First-principles data

| crystal | symmetry | theory | remark | result | experiment |
|---|---|---|---|---|---|
| trigonal BiF6MnNa | P-31c, trigonal | DFT-HSE06 | - | computed minimum vertical gap between the valence and conduction bands 4.86 eV; computed band-gap energy (incl. SOC) 4.03 eV | - |
| orthorhombic CaO3Sn | Cmcm, orthorhombic | DFT-HSE06 | - | computed minimum vertical gap between the valence and conduction bands 4.33 eV; computed band-gap energy (incl. SOC) 4.33 eV; computed spin-orbit-corrected direct band-gap energy 4.33 eV | CaO3Sn (perovskite, Pnma): optical gap = 4.44 eV |
| monoclinic CeRbSe3Sn | P21/m, monoclinic | DFT-HSE06 | - | computed minimum vertical gap between the valence and conduction bands 1.55 eV | - |
| rhombohedral O24P6SnTa3 | R3, rhombohedral | DFT-r2SCAN | - | computed minimum vertical gap between the valence and conduction bands 0.19 eV; computed band-gap energy (incl. SOC) 0.13 eV | - |
| trigonal Br6CoHf | P-31c, trigonal | r2SCAN+U+rVV10 | - | computed minimum vertical gap between the valence and conduction bands 2.74 eV; computed band-gap energy (incl. SOC) 2.68 eV | - |
| orthorhombic H5LaMg | Cmcm, orthorhombic | DFT-HSE06 | - | computed minimum vertical gap between the valence and conduction bands 2.68 eV; computed band-gap energy (incl. SOC) 2.43 eV | - |
| C18H10N4 | C2/c | DFT-HSE06 | - | computed minimum vertical gap between the valence and conduction bands 4.05 eV; computed band-gap energy (incl. SOC) 3.91 eV | - |
| CsTlGeSeS2 | C2/m | DFT-HSE06 | - | computed minimum vertical gap between the valence and conduction bands 2.84 eV; computed band-gap energy (incl. SOC) 2.44 eV; computed spin-orbit-corrected direct band-gap energy 2.76 eV | - |
| monoclinic Br4SnSr | C2/m, monoclinic | DFT-HSE06 | - | computed minimum vertical gap between the valence and conduction bands 3.36 eV; computed band-gap energy (incl. SOC) 3.11 eV; computed spin-orbit-corrected direct band-gap energy 3.29 eV | - |
| trigonal Cl14Mn3Na6 | P3, trigonal | DFT-HSE06 | - | computed minimum vertical gap between the valence and conduction bands 1.84 eV | - |
| monoclinic BiInO6Sr2 | P21/c, monoclinic | DFT-HSE06 | - | computed minimum vertical gap between the valence and conduction bands 2.20 eV; computed band-gap energy (incl. SOC) 2.21 eV; computed spin-orbit-corrected direct band-gap energy 2.21 eV | - |
| Ba4SrRu3O12 | P63mc | DFT-HSE06 | - | computed minimum vertical gap between the valence and conduction bands 1.83 eV | - |
| α-Dy2O7Si2 | - | DFT-HSE06 | 4f levels left out | computed minimum vertical gap between the valence and conduction bands 6.61 eV | - |
| monoclinic C5H5N3O4 | P21/c, monoclinic | DFT-HSE06 | - | computed minimum vertical gap between the valence and conduction bands 4.02 eV; computed band-gap energy (incl. SOC) 3.97 eV | - |
| tetragonal FOTi | P41212, tetragonal | DFT-HSE06 | - | computed minimum vertical gap between the valence and conduction bands 2.67 eV | - |
| monoclinic K2PaSrTe4 | P2/m, monoclinic | DFT-HSE06 | - | computed minimum vertical gap between the valence and conduction bands 1.91 eV | - |
| trigonal BiCl6InPb | P-31c, trigonal | DFT-HSE06 | - | computed minimum vertical gap between the valence and conduction bands 2.89 eV; computed band-gap energy (incl. SOC) 2.07 eV; computed spin-orbit-corrected direct band-gap energy 2.07 eV | - |
| Na2CoS2 | Ibam | DFT-HSE06 | - | computed minimum vertical gap between the valence and conduction bands 3.46 eV | - |
| CaLaFeVO6 | Pc | r2SCAN+U | - | computed minimum vertical gap between the valence and conduction bands 0.97 eV | - |
| hexagonal FLaS | P63/mmc, hexagonal | DFT-r2SCAN | - | computed minimum vertical gap between the valence and conduction bands 2.34 eV | FLaS (P4/nmm): optical gap = 2.8 eV (at an unstated temperature) |
| monoclinic PaPu2S6Tl2 | C2/m, monoclinic | DFT-HSE06 | - | computed minimum vertical gap between the valence and conduction bands 2.06 eV | - |
| monoclinic Rb3Tb2Te6Tm | C2/m, monoclinic | DFT-HSE06 | 4f levels left out | computed minimum vertical gap between the valence and conduction bands 2.62 eV | - |
| orthorhombic NbO8Te2Y | Cmce, orthorhombic | DFT-HSE06 | - | computed minimum vertical gap between the valence and conduction bands 4.08 eV; computed band-gap energy (incl. SOC) 3.99 eV; computed spin-orbit-corrected direct band-gap energy 4.07 eV | - |
| tetragonal BiEuFr | P4/nmm, tetragonal | DFT-HSE06 | - | computed minimum vertical gap between the valence and conduction bands 0.99 eV | - |
| orthorhombic ordered Cd0.75Zn0.25O | Pmn21, orthorhombic | DFT-HSE06 | - | computed minimum vertical gap between the valence and conduction bands 1.30 eV; computed band-gap energy (incl. SOC) 1.29 eV; computed spin-orbit-corrected direct band-gap energy 1.29 eV | Cd0.75Zn0.25O (alloy, Fm-3m): optical gap = 2.8 eV |
| triclinic AgCd2O8P2 | P-1, triclinic | DFT-HSE06 | - | computed minimum vertical gap between the valence and conduction bands 2.27 eV | - |
| cubic F6MoNaRb2 | Fm-3m, cubic | DFT-HSE06 | - | computed minimum vertical gap between the valence and conduction bands 4.76 eV | - |
| Cs2DyLuS4 | P-3m1 | DFT-HSE06 | 4f levels left out | computed minimum vertical gap between the valence and conduction bands 3.77 eV | - |
| AgIn(SeO3)2 | Pnma | DFT-r2SCAN | - | computed minimum vertical gap between the valence and conduction bands 3.45 eV | - |
| triclinic C23H24Cl2CoN5O2P | P1, triclinic | r2SCAN+rVV10 | - | computed minimum vertical gap between the valence and conduction bands 1.95 eV | - |
| hexagonal OSeSrZn | P63mc, hexagonal | DFT-HSE06 | - | computed minimum vertical gap between the valence and conduction bands 3.19 eV; computed band-gap energy (incl. SOC) 3.06 eV; computed spin-orbit-corrected direct band-gap energy 3.06 eV | - |
| triclinic O3PuV | P-1, triclinic | DFT-HSE06 | - | computed minimum vertical gap between the valence and conduction bands 2.53 eV | - |